Within r2SCAN+rVV10, Rb2ScPuSe4 (space group P2/m) is found to have a calculated minimum direct band gap of 0.82 eV and a calculated E_gap with SO coupling of 0.61 eV.
Within HSE, Li2NiMn(PO4)2 (space group P2_1/m) is found to have a calculated minimum direct band gap of 4.35 eV.
Measurements on Ba2InO3F (P4/nmm) find a band gap of 4.28 eV (powder, diffuse reflectance). Ba2InO3F (space group P4/nmm) was studied in GW (G0W0@r2SCAN), where its calculated minimum direct band gap equals 4.96 eV, its spectral weight of the quasiparticle peak at the VBM equals 0.78, its quasiparticle weight at the conduction band minimum equals 0.84, its calculated E_gap with SO coupling equals 4.23 eV and its calculated minimum direct band gap with spin-orbit coupling equals 4.91 eV.
Within HSE, TiOI (space group Pmmn) is found to have a calculated minimum direct band gap of 1.94 eV and a calculated E_gap with SO coupling of 1.73 eV.